First-principles data

DFT-PBEsol gives RhPdZnIn (space group Cmm2, No. 35) a volume of 15.0 Å3/atom.
DFT-PBEsol predicts that CdAg₆Al (space group P-6m2, No. 187) has a volume of 16.8 Å3/atom.
DFT (LDA) predicts that InGaMgO4 (space group Imma) has a volume of 11.5 Å3/atom.
vdW-DF3-opt2 gives Ti₂W₂Co₂CuPt (space group Fmmm, No. 69) a volume of 13.6 Å3/atom.
DFT (LDA) gives TiSTe (space group P-6m2, No. 187) a volume of 21.1 Å3/atom.
BEEF-vdW gives GaAl₃N₃Sb (space group P3m1, No. 156) a volume of 15.1 Å3/atom.
revTPSS gives ScAu5 (space group P-62m) a volume of 17.4 Å3/atom.
N12 predicts that ordered Ta₁.₅Nb₂.₅Au (space group Amm2, No. 38) (under 2 GPa) has a volume of 17.3 Å3/atom.
MACE-MPA-0 (machine-learned potential) gives Cu₂SiO₄ (space group I-42d, No. 122) a volume of 11.6 Å3/atom.
SevenNet-0+D3(BJ) (machine-learned potential) predicts that AsSeCl (space group P2₁/m, No. 11) (remark: doubtful: it relaxed to a cell whose proportions differ from the given one's by over 8%) has a volume of 24.0 Å3/atom.
DFT-PBEsol predicts that Ca₂Ni₄B₄ON (space group Cmmm, No. 65) has a volume of 10.3 Å3/atom.
DFT-PBEsol predicts that GaAl3N4 (space group P-43m) (at 20 GPa) has a volume of 9.8 Å3/atom.
r2SCAN+D3(BJ) predicts that r-BS (space group R-3m) (remark: doubtful: the cell may not be fully relaxed) has a volume of 13.5 Å3/atom.
DFT-r2SCAN gives Mg₆Hf₂ZrIn₃ (space group C2/m, No. 12) (under 2 GPa) a volume of 20.6 Å3/atom.
r2SCAN+SOC predicts that HfZrCSe (space group P6₃mc, No. 186) has a volume of 16.2 Å3/atom.
r2SCAN0+SOC gives LaSe₂ (space group Immm, No. 71) a volume of 29.7 Å3/atom.
DFT-r2SCAN gives ZnTe (space group P6₄22, No. 181) (-2.4% biaxial strain parallel to (11-20)) a volume of 25.2 Å3/atom. As measured, unstrained ZnTe (F-43m) has a volume of 28.22 Å³/atom (diffraction).
DFT-HSE06 predicts that InGa₂B₂As₅ (space group R3m, No. 160) (under 3 GPa) has a volume of 19.4 Å3/atom.
DFT-PBEsol predicts that Na3OI (space group Pm-3m) has a volume of 20.4 Å3/atom.
DFT (LDA) predicts that SiGe₄C (space group P3m1, No. 156) (under 3 GPa) has a volume of 17.4 Å3/atom.
DFT-PBEsol gives NbNiSn (space group F-43m, No. 216) (under 3 GPa) a volume of 17.1 Å3/atom.
SevenNet-l3i5 (machine-learned potential) predicts that Hf3AuCu2 (space group P4/mmm) has a volume of 18.0 Å3/atom.
DFT-PBEsol predicts that CoNi₃ (space group I4/mmm, No. 139) has a volume of 10.4 Å3/atom.
DFT-PBEsol predicts that Na4GaICl4 (space group C2/m) has a volume of 25.0 Å3/atom.
PET-MAD-S 1.6 (machine-learned potential) gives NaCdBi (space group F-43m, No. 216) a volume of 29.7 Å3/atom.
DFT-r2SCAN gives In6SbAs5 (space group Cm) a volume of 30.0 Å3/atom.
DFT-r2SCAN gives CaMgS₂ (space group R-3m, No. 166) a volume of 20.2 Å3/atom.
DFT (LDA) predicts that Hf3S2Se3Te (space group P3m1) (-2.4% biaxial strain in the (0001) plane) has a volume of 22.2 Å3/atom.
r2SCAN+D3(BJ) predicts that SnZr₂S₃Se₃ (space group P3m1, No. 156) has a volume of 24.3 Å3/atom.
optB88-vdW predicts that InB₃N₃As (space group R3m, No. 160) has a volume of 10.6 Å3/atom.
DFT-r2SCAN predicts that MgHfZnGa (space group Pmmm, No. 47) has a volume of 17.3 Å3/atom.
PET-OMAD-S (machine-learned potential) predicts that Ga₄PN₃ (space group Cm, No. 8) has a volume of 13.4 Å3/atom.